monoclinic Al2O3(100) on top of SiGe(110) / r²SCAN+rVV10 / work of separation per unit area 0.294 J m-2 / closest atomic contact across the interface 1.71 Å / dipole-induced potential shift at the interface -0.777 eV
MoAl in P-3m1 / r2SCAN / density 6.76 g/cc / cohesive energy 4.67 eV atom⁻¹ / density of states at the Fermi level 0.513 per eV per atom
Ti2SiC in R-3m / r2SCAN / K0 166 GPa
Nb(110) on Al2O3(100) (β-gallia structure) / r²SCAN+rVV10 with HSE06 band edges / Schottky barrier to the conduction band 2.00 eV
In(001)/monoclinic HfO2(11-1) stack / r²SCAN+rVV10 with HSE06 band edges (remark: this method failed a lab check: a barrier's change between two metals on one substrate) / Schottky barrier to the conduction band 1.82 eV / Schottky barrier to the valence band 3.84 eV
α-cristobalite SiO2 in P41212 / r2SCAN / K0 15 GPa; vs lab value: bulk modulus = 11.5 GPa (single crystal, X-ray diffraction under pressure)
R-3c Ba3W2O9(11-23) on Fm-3m CaF2(110) / r²SCAN+rVV10 with HSE06 band edges / valence band offset (Ba3W2O9 relative to CaF2) 2.77 eV / conduction band offset (Ba3W2O9 relative to CaF2) -1.80 eV
Pd3S(001)/AlGaN2(100) [wurtzite (11-20)] stack / r²SCAN+rVV10 with HSE06 band edges (remark: this method failed a lab check: a barrier's change between two metals on one substrate) / Schottky barrier to the conduction band 2.34 eV / Schottky barrier to the valence band 2.04 eV
ZnF2(100)/Sr2Nb2O7(010) stack / r²SCAN+rVV10 with HSE06 band edges / valence band offset (ZnF2 relative to Sr2Nb2O7) -1.81 eV / conduction band offset (ZnF2 relative to Sr2Nb2O7) 0.294 eV
beta-TeO3 / a fit to the RPA's screening (on r²SCAN's bands) / range-separation parameter μ 1.44 Å⁻¹
Mg2Sn(111) on top of Zn2PN3(100) / r²SCAN+rVV10 / work of separation per unit area 1.21 J m-2 / closest atomic contact across the interface 2.05 Å / dipole-induced potential shift at the interface -0.665 eV
NdTe(100) on top of SiC(110) (F-43m) / r²SCAN+rVV10 (remark: this method failed a lab check: work of separation) / work of separation per unit area 2.05 J m-2
CaF2(111) on top of YCuS2(001) / r²SCAN+rVV10 / work of separation per unit area 0.360 J m-2 / closest atomic contact across the interface 2.05 Å / dipole-induced potential shift at the interface -0.284 eV
Sc2Mg2N in P-3m1 / vdW-DF-cx / V/N 18.5 Å3/atom
ErZrIr6 in P4/mmm / r2SCAN / rigidity modulus 133 GPa / Young's modulus of elasticity 341 GPa
TaSi2(10-11) on top of GaF3(11-20), coincidence cell 3 / r²SCAN+rVV10 / closest atomic contact across the interface 1.70 Å / dipole-induced potential shift at the interface -2.68 eV
Sc3Ir/a-HfO2 / r²SCAN with HSE06 band edges (remark: a learned potential made the glass; doubtful) / Schottky barrier to the valence band 4.49 eV
TaRu(101) on top of HfN(100) / r²SCAN+rVV10 / work of separation per unit area 3.08 J m-2 / closest atomic contact across the interface 2.34 Å / CPD 2.54 eV
CaF2(111)/SrZnO2(001) stack / r²SCAN+rVV10 with HSE06 band edges / valence band offset (CaF2 relative to SrZnO2) -3.42 eV / conduction band offset (CaF2 relative to SrZnO2) 2.22 eV
HfSe2(0001) on top of hexagonal ZnS(10-10), coincidence cell 3 / r²SCAN+rVV10 / work of separation per unit area 0.304 J m-2 / closest atomic contact across the interface 2.73 Å / dipole-induced potential shift at the interface -0.595 eV
Pt2Si(100) on top of Ba2PbO4(001) / r²SCAN+rVV10 / closest atomic contact across the interface 1.63 Å / dipole-induced potential shift at the interface 2.96 eV
ZrWSi in Pnma / r2SCAN / V/N 16.8 Å3/atom
SmRh(110)/AlSb(110) stack / r²SCAN+rVV10 with HSE06 band edges (remark: this method failed a lab check: a barrier's change between two metals on one substrate; 4f levels left out) / Schottky barrier to the conduction band 0.791 eV / Schottky barrier to the valence band 0.763 eV
Mg2Zn2InNS4 in Pca21 / r2SCAN / K0 79 GPa
Fm-3m Au(111) on P-3m1 MgCl2(0001) / r²SCAN+rVV10 with HSE06 band edges (remark: this method failed a lab check: a barrier's change between two metals on one substrate) / Schottky barrier to the conduction band 2.62 eV / Schottky barrier to the valence band 4.39 eV
Gd2O3(110)/Bi4Ge3O12(110) stack / r²SCAN+rVV10 with HSE06 band edges (remark: 4f levels left out) / valence band offset (Gd2O3 relative to Bi4Ge3O12) 0.164 eV / conduction band offset (Gd2O3 relative to Bi4Ge3O12) 0.973 eV
Li3P(0001)/Ba2TiO4(001) stack, coincidence cell 2 / r²SCAN+rVV10 with HSE06 band edges / valence band offset (Li3P relative to Ba2TiO4) 3.35 eV / conduction band offset (Li3P relative to Ba2TiO4) -1.13 eV
MgSe(100)/LiF(100) stack / r²SCAN+rVV10 with HSE06 band edges / valence band offset (MgSe relative to LiF) 5.84 eV / conduction band offset (MgSe relative to LiF) -3.47 eV
MnTi3N4 in Pm-3m, partner: MgO(001) / r²SCAN+rVV10 / work of adhesion to the MgO(001) surface from r2SCAN with the rVV10 van der Waals correction 2.42 J m-2 / Wad/W_coh with MgO(001) (r²SCAN+rVV10) 0.77
Ca3BiN(110) on top of CsPbF3(110) / r²SCAN+rVV10 / work of separation per unit area 0.947 J m-2 / closest atomic contact across the interface 2.27 Å / dipole-induced potential shift at the interface -0.0606 eV
ordered In0.8Ga0.2N in P21 / r2SCAN / density 6.80 g/cc / decomposition energy (negative if stable) 13 meV per atom / cohesive energy 3.84 eV atom⁻¹
YSi(111) on top of cubic ZnS(110) / r²SCAN+rVV10 / closest atomic contact across the interface 2.43 Å / dipole-induced potential shift at the interface -0.927 eV